formula, symmetry, case, functional, remark, result, experiment
SrCu2As2, "P-3m1, #164", ε_biax = +1.2% in the (0001) plane, PBEsol, -, mean atomic volume 20.3 Å3/atom, -
CoNiSi4, "P4/mmm, #123", "uniaxial strain ∥ [100]: +1.5%, transverse dimensions constant", SevenNet-0 (machine-learned potential), -, "strain-induced change in total energy 1.703 meV per atom; σ (uniaxial, tension positive) 2.764 GPa", -
CoAgCu2, C2/m, +3% biaxial strain in the (001) plane, EAM (force field), -, mean atomic volume 13.4 Å3/atom, -
AlCu, "R-3m, #166", -, PBEsol, -, mean atomic volume 13.3 Å3/atom, AlCu (C2/m): volume 14.03 Å³/atom (diffraction)
Pb2SnTiO6, "R3m, #160", "uniaxial strain ∥ [0001]: +1.6%, transverse dimensions constant", PBE, -, "orientationally averaged effective hole mass (harmonic average) 0.989 m0; strain-induced change in total energy 1.781 meV per atom; σ (uniaxial, tension positive) 2.911 GPa", -
PbCaSb4O12, "P-31m, #162", -, PBEsol, -, density ρ 6.081 g/cm³; ⟨d_NN⟩ 2.058 Å; a-axis length 5.302 Å; c 10.39 Å; mean distance d_avg of the 6 nearest atoms from the Pb site 2.552 Å, -
Ni2Cu5, "C2/m, #12", -, r2SCAN, -, DOS within ~0.2 eV of E_F 0.487 states/eV per atom, -
NiCdGa4Bi4, "C222, #21", external pressure of 4.5 GPa, PBEsol, -, mean atomic volume 22.3 Å3/atom, -
Mn3Co3Pt2, "P-4m2, #115", uniaxial [001] strain of +0.5%, PBE, -, total magnetic moment per atom 1.82 μB per atom, -
Co10Pd5Ni, "Pm, #6", -, PBEsol, -, mean atomic volume 11.9 Å3/atom, -
ScBCO, -, two-dimensional structure, PBEsol, doubtful, IP 4.69 eV, -
TaNbAsP, "Pc, #7", ε_biax = -1.6% in the (010) plane, PBE, -, mean atomic volume 16.4 Å3/atom, -
rock-salt barium monosulfide, "Fm-3m, #225", uniaxial [110] strain of +2%, PBEsol, -, mean atomic volume 32.2 Å3/atom, unstrained BaS (Fm-3m): volume 32.58 Å³/atom (diffraction)
Cd8Se3Te5, "Pm, #6", uniaxial [010] strain of -1.2%, bond-order (force field), -, mean atomic volume 31.3 Å3/atom, -
lanthanum lutetium oxide, "P3m1, #156", ε_biax = +1% in the (0001) plane, PBEsol, -, mean atomic volume 14.4 Å3/atom, -
SnSi3C4, "Amm2, #38", uniaxial [100] strain of -1.6%, GFN1-xTB (tight binding), -, electron band mass 0.42 m0, -
Rb3Ca2Cl7, "I4/mmm, #139", ε_biax = +2% in the (110) plane, PBEsol, -, mean atomic volume 32.2 Å3/atom, -
Mg3Al2O6, "R3m, #160", external pressure of 12 GPa, PBEsol, -, volumetric strain -6.293 %, -
BaCrO2, "P4/mmm, #123", ε_biax = -1% in the (001) plane, PBE, -, total magnetic moment per atom 0.00 μB per atom, -
TaNb6N7, R-3, -, r²SCAN+SOC, doubtful: it includes the strain energy of another functional's geometry, ΔE_f -1.12 eV/atom, -
PbSb2Te4, "I-4m2, #119", -, PBEsol, -, mean atomic volume 34.9 Å3/atom, -
Li2CdFeO3, P42/mnm, -, PBE+U, -, mean atomic volume 12.5 Å3/atom, -
SbFeO3, "R3c, #161", "[11-20], [0001] shear strain component = +0.75%", PBEsol, -, largest on-site spin moment 3.443 μ_B; strain-induced change in total energy 0.029 meV per atom; shear stress component 0.118 GPa, -
Al3V3N8, "R-3m, #166", ε_biax = -4.5% in the (0001) plane, PET-MAD-S 1.6+D3(BJ) (machine-learned potential), -, strain-induced change in total energy 55.36 meV per atom; mean in-plane stress σ_∥ (positive = tensile) -21.87 GPa, -